| Compound | Symmetry | Functional | Remark | Result | measured |
|---|---|---|---|---|---|
| wolframite indium tantalate | - | HSE06 hybrid DFT | - | static dielectric constant 16.9 | - |
| SnHfS3 | #62 | DD-r²SCANH with spin-orbit coupling | - | calculated band gap 1.57 eV | - |
| Sn3FeMn2 | #65 | Meep, on r²SCAN | - | wire-grid extinction ratio at 248 nm 27.6 dB; wire-grid transmittance at 248 nm 48 % | - |
| FeCuPr2O6 | #14 | r²SCANh | 4f levels left out | band gap by r2SCANh 1.19 eV | - |
| TiNaF4 | #60 | HSE06, on the structure from r²SCAN+U | - | electronic permittivity 2.08 | - |
| inverse spinel zinc orthostannate | #74 | Boltzmann equation in the hybrid HSE06 | - | share of the lattice thermal conductivity that is tunnelling between modes at 300 K by the Boltzmann equation in HSE06 3.54 %; ratio of the best direction's lattice thermal conductivity to the worst's at 300 K by the Boltzmann equation in HSE06 1.33; lattice thermal conductivity in its worst direction at 300 K by the Boltzmann equation in HSE06 10.83 W/(m K); mean width of the phonons, as a share of their frequency, at 300 K by the Boltzmann equation in HSE06 2.26 %; mean lattice thermal conductivity in HSE06 at 300 K 12.1 W/(m K) | - |
| Sr2ZnTeO6 | R-3 | r²SCAN+U | - | calculated band gap 2.43 eV | Sr2ZnTeO6 (C2/m): band gap 4.14 eV (powder, 298 K, diffuse reflectance) |
| TbZnPO | P4/nmm | r2SCAN meta-GGA | - | density 6.86 g/cm³; energy above competing phases 32 meV/atom | - |